[TPSS] RhPt4Al5 (P4/m) (remark: doubtful: it includes the strain energy of another functional's geometry): ΔEf = -0.9 eV per atom
[SevenNet-l3i5 (machine-learned potential)] Ga3Al2N4As (R3m) (remark: doubtful: it relaxed to a cell whose proportions differ from the given one's by over 8%): compression modulus = 118 GPa
[BLYP] RuCo2NiSi8 (P4/mmm), +2% biaxial strain in the (001) plane: average DOS within approximately ±0.4 eV of the Fermi level = 0.388 states/eV per atom
[GGA-PBEsol] Cu3Co (Pm-3m): volume = 11 Å^3/atom
[r²SCAN] CaBi2 (P2_1/m), in the CaSb2 lattice (remark: doubtful: a control may not isolate what it is meant to, or may not be quite as described): average DOS within approximately ±0.2 eV of the Fermi level = 0.287 states/eV per atom
[GGA-PBEsol] CaYPd4Ga2 (P-6m2) (remark: without LO-TO splitting): highest phonon wavenumber at q = 0 (without LO–TO splitting) = 210 cm-1
[GGA-PBEsol] W4PdSi5 (P4/mmm): volume = 14 Å^3/atom
[rVV10] SnTiS2Se2 (P3m1), 4 GPa (remark: without LO-TO splitting): highest phonon wavenumber at q = 0 (without LO–TO splitting) = 337 cm-1
[r2SCAN+SOC] NbCoNiSi2 (I-4m2): average DOS within approximately ±0.2 eV of the Fermi level = 0.429 states/eV per atom, largest on-site spin moment = 0.729 μB, largest magnitude of the atomic orbital moment μL = 0.030 μB
[r²SCAN] FrRbKNaOBr2 (Imm2): mass density = 3.958 g/cm³, average nearest-neighbor distance = 2.811 Å, unit cell dimension a = 4.636 Å, cell length b = 5.459 Å, lattice constant c = 18.12 Å, average distance d_avg from K to the 2 nearest atoms = 2.730 Å
[GGA-PBEsol] Sn2SeTe (R-3m) (remark: without LO-TO splitting): highest phonon wavenumber at q = 0 (without LO–TO splitting) = 147 cm-1
[GGA-PBEsol] Mg5ZnO6 (R32), biaxially strained by -0.5% in the (0001) plane: strain energy per atom = 0.527 meV/atom, avg. in-plane stress (+ = tension) = -1.324 GPa
[MACE-MPA-0 (machine-learned potential)] Sc6O (P-31m), 1 GPa (remark: without LO-TO splitting): highest phonon wavenumber at q = 0 (without LO–TO splitting) = 384 cm-1
[sX-LDA] ZrTiPt2Si2 (P-4m2): calculated minimum direct band gap = 1.168 eV, harmonic average of the effective mass of holes over crystal directions = 0.605 m₀
[PET-OMAD-S (machine-learned potential)] Ba3V2O8 (R-3m), +1.5% strain along the [1-100] axis, no transverse cell relaxation: strain energy per atom = 1.099 meV/atom, uniaxial stress (+ tensile, − compressive) = 1.500 GPa
[r²SCAN] Sc2MgO4 (R3m) (remark: without LO-TO splitting): highest phonon wavenumber at q = 0 (without LO–TO splitting) = 664 cm-1
[r²SCAN] β-SiC: volume = 10 Å^3/atom; vs measured: volume 10.35 Å³/atom (diffraction)
[MACE-MPA-0 (machine-learned potential)] RbKBaSnI6 (R3): volume = 52 Å^3/atom
[PET-MAD-S 1.6 (machine-learned potential)] HfPb2GeO8 (Pmmm): G_Hill = 76.29 GPa, isotropic Young's modulus in the Voigt–Reuss–Hill (VRH) scheme = 200.8 GPa, Voigt-Reuss-Hill Poisson ratio ν_VRH = 0.316, longitudinal sound speed in the polycrystalline material = 5.690 km s⁻¹, transverse elastic wave velocity in the polycrystal = 2.949 km s⁻¹, Debye temperature ΘD from the average sound velocity = 423.3 K
[GGA-PBEsol] BaIn2O4 (I4_1/amd): ΔEf = -1.9 eV per atom
[r²SCAN] SrBi2S6 (P-31m): volume = 28 Å^3/atom
[rev-vdW-DF2] Cs2Ca2SbBi (P4mm): ΔEf = -0.8 eV per atom
[PBE0-1/3] CaTiF6 (Fm-3m): calculated minimum direct band gap = 8.886 eV
[PET-OMat-S (machine-learned potential)] BaCaMo4O8 (Amm2) (remark: doubtful: it relaxed to a cell whose proportions differ from the given one's by over 8%): volume = 14 Å^3/atom